DFT results

When Tl substituting for In in In2SbBi in P-4m2 (1 in 16) is calculated with PBEsol0 (remark: doubtful: the cell isn't fully relaxed), the theoretical width of the largest electronic gap close to EF is 0.919 eV and the theoretical electronic gap between occupied and empty levels is 0.919 eV.
We ran DSH on a neutral F interstitial in H2PbAlO2F3 in P-1 (36-atom cell) and found that its theoretical width of the largest electronic gap close to EF is 4.620 eV, its theoretical electronic gap between occupied and empty levels is 3.185 eV, its cell spin magnetic moment is 1 μ_B and its largest local spin magnetic moment μ_spin is 0.234 μ_B.
We ran CAM-B3LYP on Ge4 P4 Ru1 in P1 and found that its theoretical width of the largest electronic gap close to EF is 4.604 eV and its theoretical electronic gap between occupied and empty levels is 4.604 eV.
We ran r2SCAN meta-GGA on an atomically thin sheet of Cl1 Sc1 Se1 and found that its theoretical width of the largest electronic gap close to EF is 1.808 eV and its theoretical electronic gap between occupied and empty levels is 1.808 eV.
When a neutral missing phosphorus atom (site 3 of 3) in As1 In5 P3 Sb1 in Cm (calculated in a cell of 30 atoms) is calculated with HSE06 hybrid DFT, the theoretical width of the largest electronic gap close to EF is 0.281 eV and the theoretical electronic gap between occupied and empty levels is 0.000 eV.
When phosphorus on the silicon site in ordered Si0.5Ge0.5 in P4_122 (1/32 substitution) is calculated with HSE06 hybrid DFT, the theoretical width of the largest electronic gap close to EF is 0.886 eV and the theoretical electronic gap between occupied and empty levels is 0.000 eV. Measurements on Si0.5Ge0.5 (alloy, amorphous) find an optical gap of 1.43 eV (film, hydrogenated a-Si,Ge:H, about 50 at.% Ge, magnetron sputtered, Tauc plot).
When a neutral Ta interstitial in TaCl4 in C2/m (40-atom cell) is calculated with HSE06+D3(BJ) (remark: doubtful: the run may have ended in a false, metastable or unconverged electronic or spin state), the theoretical width of the largest electronic gap close to EF is 0.952 eV, the theoretical electronic gap between occupied and empty levels is 0.952 eV and the largest local spin magnetic moment μ_spin is 0.284 μ_B.
When O6 Pb1 Sc2 Zr1 in R3 is calculated with r2SCAN+rVV10, the theoretical width of the largest electronic gap close to EF is 3.598 eV and the theoretical electronic gap between occupied and empty levels is 3.598 eV.
When Cl1 F3 Sn2 in P2_13 is calculated with GGA-PBEsol, the theoretical width of the largest electronic gap close to EF is 3.473 eV and the theoretical electronic gap between occupied and empty levels is 3.473 eV.
When a neutral Cd vacancy (site 1 of 3) in Cd5Se3Te2 in I-4m2 (30-atom cell) is calculated with HSE06 hybrid DFT, the theoretical width of the largest electronic gap close to EF is 1.585 eV and the theoretical electronic gap between occupied and empty levels is 1.585 eV. When CdSe0.6Te0.4 (hexagonal, P63mc) is measured, the band gap is 1.55 eV (film, optical absorption).
We ran revPBE0 on Ag4 Cd2 Se1 Sn2 Te7 in P1 (two dopants in close proximity) and found that its theoretical width of the largest electronic gap close to EF is 1.285 eV and its theoretical electronic gap between occupied and empty levels is 1.285 eV.
When phosphorus on the sulfur site (site 1 of 2) in ordered GeS0.25Se0.75 in Pm (1/4 substitution) is calculated with r2SCAN meta-GGA, the theoretical width of the largest electronic gap close to EF is 1.041 eV and the theoretical electronic gap between occupied and empty levels is 0.000 eV. Experimentally, GeS0.25Se0.75 (alloy, Pnma) has a band gap of 1.27 eV (nanostructure, diffuse reflectance).
When phosphorus on the zinc site in zinc metagermanate in Pnma (P doping level: 25%) is calculated with MS0 (remark: doubtful: the cells may differ in a second way, such as a distortion that only some of them made, so their differences needn't come from the stated change), the theoretical width of the largest electronic gap close to EF is 0.938 eV and the theoretical electronic gap between occupied and empty levels is 0.083 eV.
We ran r2SCAN meta-GGA on a neutral missing oxygen atom (next to 1 Co and 1 Ge) in åkermanite-type Ba2CoGe2O7 (calculated in a cell of 24 atoms) and found that its theoretical width of the largest electronic gap close to EF is 1.323 eV and its theoretical electronic gap between occupied and empty levels is 1.323 eV.
When Nb substituting for Sn in CdSnO3 in Pnma (1 in 8) is calculated with HSE06 hybrid DFT, the theoretical width of the largest electronic gap close to EF is 2.628 eV and the theoretical electronic gap between occupied and empty levels is 0.000 eV. As measured, undoped CdSnO3 (Pnma) has a band gap of 3.0 eV (powder).
We ran SOGGA11-X on silver gallium ditelluride in I-42d and found that its theoretical width of the largest electronic gap close to EF is 2.689 eV and its theoretical electronic gap between occupied and empty levels is 2.689 eV. In the lab, AgGaTe2 (I-42d) shows a band gap of 1.32 eV (chalcopyrite, 298 K, direct).
When HC2N3 in Cmc2_1 is calculated with HSE06 hybrid DFT, the theoretical width of the largest electronic gap close to EF is 6.129 eV and the theoretical electronic gap between occupied and empty levels is 6.129 eV.
When antimony on the silicon site (site 6 of 14) in ordered Ge0.125Si0.875 in P1 (1/28 substitution) is calculated with HSE06 hybrid DFT, the theoretical width of the largest electronic gap close to EF is 0.985 eV and the theoretical electronic gap between occupied and empty levels is 0.000 eV.
We ran HSE06 hybrid DFT on a neutral missing zinc atom (site 1 of 2) in Cd3 Mg3 S8 Zn2 in P-4 (calculated in a cell of 32 atoms) (remark: doubtful: the cell, or its vacuum, may be too small for this result) and found that its theoretical width of the largest electronic gap close to EF is 2.143 eV and its theoretical electronic gap between occupied and empty levels is 0.373 eV.
When Ge substituting for Al (site 1 of 3) in GaAl3Sb4 in Cc (1 in 12) is calculated with GGA-PBEsol, the theoretical width of the largest electronic gap close to EF is 0.302 eV and the theoretical electronic gap between occupied and empty levels is 0.000 eV.
We ran DSH on MgCdI4 in R-3m and found that its theoretical width of the largest electronic gap close to EF is 4.303 eV and its theoretical electronic gap between occupied and empty levels is 4.303 eV.
When tin on the arsenic site in As1 O3 Sc1 in R3m (1/7 substitution) is calculated with r2SCAN meta-GGA, the theoretical width of the largest electronic gap close to EF is 3.084 eV and the theoretical electronic gap between occupied and empty levels is 1.096 eV.
When arsenic on the oxygen site (site 1 of 4) in La2 Nb1 O8 Ta1 in C2 (1/16 substitution) is calculated with GW (G0W0 from r2SCAN) (remark: doubtful), the theoretical width of the largest electronic gap close to EF is 1.747 eV.
When magnesium on the gallium site (next to 3 As and 1 P) in As3 Ga2 In2 P1 in Pm (Mg doping level: 25%) is calculated with HSE06 hybrid DFT, the theoretical width of the largest electronic gap close to EF is 0.892 eV and the theoretical electronic gap between occupied and empty levels is 0.000 eV.